{"compound": "Hf₂Si₄C₅", "space_group": "R3̄m, #166", "method": "r²SCAN", "remark": "doubtful: it includes the strain energy of another functional's geometry", "energy of formation [eV per atom]": -0.27}
{"compound": "gamma-MoC", "space_group": "P6̄m2, #187", "method": "PBE", "energy of formation [eV per atom]": -0.19, "experiment": "formation enthalpy -8.4 kJ/mol (simple hexagonal, 298 K)"}
{"compound": "SrV₂Si₂O₈", "space_group": "P3̄, #147", "method": "PBE+U", "energy of formation [eV per atom]": -2.98}
{"compound": "CuSbS₂", "space_group": "Pnma, #62", "method": "r²SCAN+rVV10", "remark": "doubtful: it includes the strain energy of another functional's geometry", "energy of formation [eV per atom]": -0.37, "experiment": "formation enthalpy -127 kJ/mol (at 298 K, by electromotive force measurements)"}
{"compound": "tantalum platinum sulfide (TaPtS₄)", "space_group": "P2/m, #10", "method": "MACE-MPA-0 (machine-learned potential)", "remark": "doubtful: it includes the strain energy of another functional's geometry", "energy of formation [eV per atom]": -0.57}
{"compound": "TaNbW2S4Se4", "space_group": "P-6m2", "method": "r²SCAN+rVV10", "energy of formation [eV per atom]": -0.95}
{"compound": "ScB₃N₄", "space_group": "Pmm2, #25", "method": "PET-MAD-S 1.6 (machine-learned potential)", "remark": "doubtful: it includes the strain energy of another functional's geometry", "energy of formation [eV per atom]": -0.58}
{"compound": "Hf₂Ni₂GeSi₃", "space_group": "Pm, #6", "method": "LDA", "remark": "doubtful: it includes the strain energy of another functional's geometry", "energy of formation [eV per atom]": -0.47}
{"compound": "barium zinc osmium oxide (Ba₂ZnOsO₆)", "space_group": "Fm3̄m, #225", "method": "rev-vdW-DF2", "energy of formation [eV per atom]": -2.13}
{"compound": "ordered Sn₀.₅Ge₀.₅O₂", "space_group": "Cmmm, #65", "method": "PBEsol", "energy of formation [eV per atom]": -1.68}
{"compound": "Na₂CdSiO₄", "space_group": "C222₁, #20", "method": "LAK", "remark": "doubtful: it includes the strain energy of another functional's geometry", "energy of formation [eV per atom]": -2.31}
{"compound": "zirconium sulfide (ZrS₂)", "space_group": "P4₂/nmc, #137", "method": "PBEsol", "energy of formation [eV per atom]": -1.40, "experiment": "ZrS2 (α, P-3m1): formation enthalpy -577.39 kJ/mol (298 K)"}
{"compound": "AlB₃Sb₄", "space_group": "C2/m, #12", "method": "LDA", "remark": "doubtful: it includes the strain energy of another functional's geometry", "energy of formation [eV per atom]": 0.40}
{"compound": "Sr2IrO2S2", "space_group": "I4/mmm", "method": "PBEsol", "energy of formation [eV per atom]": -1.61}
{"compound": "γ-Ge₃N₄", "space_group": "Fd3̄m, #227", "method": "MACE-MPA-0+D3(BJ) (machine-learned potential)", "energy of formation [eV per atom]": -0.13, "experiment": "Ge3N4 (phase not stated): formation enthalpy -65.3 kJ/mol (298 K)"}
{"compound": "lanthanum indium chloride (La₃In₄Cl)", "space_group": "I4/mcm, #140", "method": "PBEsol", "energy of formation [eV per atom]": -0.92}